With DFT-PBE, we obtain for In2AlPSb2 (Imm2, No. 44) a mean atomic volume of 30.8 Å³ per atom. With MACE-MPA-0 (machine-learned potential), we obtain for HfTa2NbO8 (Imm2, No. 44) (uniaxial strain ε = -2% along [010]) a mean atomic volume of 12.2 Å³ per atom. Calculations on PbBi (P4/mmm, No. 123) (-2% (110) biaxial strain) with DFT-PBE yield a mean atomic volume of 32.1 Å³ per atom. Calculations on InGaPAs (R3m) with GFN1-xTB (tight binding) yield a mean atomic volume of 24.4 Å³ per atom. With RPBE, we obtain for face-centered cubic Ru a mean atomic volume of 14.0 Å³ per atom. In the lab, Ru (P63/mmc) shows a volume of 13.57 Å³/atom (diffraction). With DFT-PBEsol, we obtain for PbGa2ZrO6 (R32, No. 155) a mean atomic volume of 11.3 Å³ per atom. Calculations on ordered Cd0.5Zn0.5Te (P-4m2, No. 115) (-1.2% (110) biaxial strain) with bond-order (force field) yield a mean atomic volume of 30.2 Å³ per atom. Calculations on MnNiCr2O6 (R3, No. 146) with PBE+U yield a mean atomic volume of 10.1 Å³ per atom.